* SrZnO2 (strontium zinc oxide) (P4/mmm): DFT-PBEsol volume 13.7 Å³/atom; vs experimental value: SrZnO2 (Pnma): volume = 13.90 Å³/atom (diffraction)
* ordered Cd0.75Zn0.25Se (R3m): Stillinger-Weber (force field) volume 26.3 Å³/atom
* CsOsF6 (R-3m): HSE12 volume 19.7 Å³/atom
* Zn2Ga2O5 (zinc gallium oxide) (R3m), (10-10) biaxial strain, ε = +3%: hybrid DFT (HSE06) volume 11.2 Å³/atom